Within r2SCAN meta-GGA, tetragonal KPrMo2O8 (I-4) is found to have a formation energy of -2.61 eV per atom. Within G0W0 with the Wannier-Mott model (from r2SCAN), rhombohedral Al4C3 (R-3m) (remark: estimated for the indirect exciton, with the direct one at 3.06 eV, and with the binding by the Wannier-Mott model) is found to have a computed optical gap by G0W0 and the Bethe-Salpeter equation of 2.34 eV. In experiments on it, the band gap is 2.3 eV (single crystal, optical absorption). Within the study of doping limits (r2SCAN+rVV10, against HSE06's band edges), orthorhombic TlCuZrS3 (Cmcm) is found to have a n-type doping limit below the conduction-band bottom of 0.00 eV and a p-type doping limit above the valence-band top of -0.18 eV. Th2In (I4/mcm) was studied in r2SCAN+rVV10, where its magnetic moment equals 0.00 μB per atom. VNi2Ir (P4/mmm) was studied in DFT (PBEsol), where its magnetic moment equals 0.00 μB per atom. Within r2SCAN+rVV10, the (331) surface of AgAu7 (Fm-3m) is found to have a surface energy of 1.38 J/m². Within r2SCAN meta-GGA, triclinic Lu7Y8WO20(O2)6 (P1) (remark: the magnetic order is undecided) is found to have a largest atomic moment of 0.53 μB, a magnetisation of 0.02 T and a lead of parallel spins over the best other order of -1 meV per magnetic atom. Within r2SCAN meta-GGA, monoclinic Li3Bi3Si2O10 (Pc) is found to have a volume of 13.2 Å³ per atom. SrAl2O4 (P21) was studied in HSE06 hybrid DFT, where its computed least direct gap equals 6.10 eV. When it is measured, the optical gap is 6.5 eV (onset of fundamental absorption in VUV spectra). monoclinic ordered Mg1.5Zn0.5Ag3 (P21/m) was studied in r2SCAN meta-GGA, where its bulk modulus equals 81 GPa. tetragonal Ga2SiSe (I-42d) was studied in the study of doping limits (r2SCAN+rVV10, against HSE06's band edges), where its n-type doping limit below the conduction-band bottom equals 0.506 eV and its p-type doping limit above the valence-band top equals 0.32 eV. monoclinic Cu2GaSe2S (Cc) was studied in HSE06 hybrid DFT, where its density equals 5.22 g/cm³ and its energy above competing phases equals 53 meV/atom. Within r2SCAN meta-GGA, tetragonal TaAu (P4/mmm) is found to have a bulk modulus of 213 GPa. Within HSE06 hybrid DFT, trigonal HgAs2O6 (P-31m) is found to have a computed least direct gap of 3.41 eV and a computed band gap with spin-orbit coupling of 2.51 eV. monoclinic AgZnGaS3 (Cm) was studied in r2SCAN meta-GGA, where its formation energy equals -0.73 eV per atom. Within r2SCAN meta-GGA, In at infinite dilution in monoclinic HfTi5N5 (C2/m) is found to have a heat of solution of In of 3.92 eV, a heat of solution of In at saturation of 4.22 eV and a change of volume by one atom of In of 5.4 Å³. Within r2SCAN meta-GGA, tetragonal Ta3W2 (I4/mmm) is found to have a formation energy of -0.09 eV per atom. orthorhombic In3SbS2 (Cmc21) was studied in HSE06 hybrid DFT, where its computed band gap equals 0.80 eV. Within r2SCAN meta-GGA, hexagonal Nb3Se4 (P63/m) is found to have a density of 6.40 g/cm³, an energy above competing phases of -47 meV/atom, a cohesive energy of 5.22 eV/atom and a states at Fermi level of 0.46 per eV per atom. rhombohedral Te4O9 (R-3) was studied in HSE06 hybrid DFT, where its computed least direct gap equals 3.76 eV. Within r2SCAN+rVV10, monoclinic Bi24HfSb7Se48 (Cm) is found to have a density of 6.95 g/cm³, an energy above competing phases of 45 meV/atom, a cohesive energy of 3.12 eV/atom and a states at Fermi level of 0.06 per eV per atom. Within r2SCAN+rVV10, the (10-14) face of rhombohedral Sb2SiS4 (R-3m) (remark: perhaps lowered by a distortion) is found to have a surface energy of 0.19 J/m². thortveitite-type Sc2Ge2O7 was studied in HSE06 hybrid DFT, where its complexity factor of the electrons in HSE06 equals 1, its electron mass in HSE06, in the lightest direction equals 0.43 mₑ, its electron mass in HSE06, in the heaviest direction equals 0.73 mₑ, its least vertical distance from the electrons' band to the next, near its edge, in HSE06 equals 0.54 eV, its assured complexity factor of the electrons in HSE06 equals 0.9 and its assured density-of-states mass of the electrons in HSE06 equals 0.56 mₑ. Within HSE06 hybrid DFT, spinel ZnSc2O4 is found to have a computed band gap of 4.89 eV.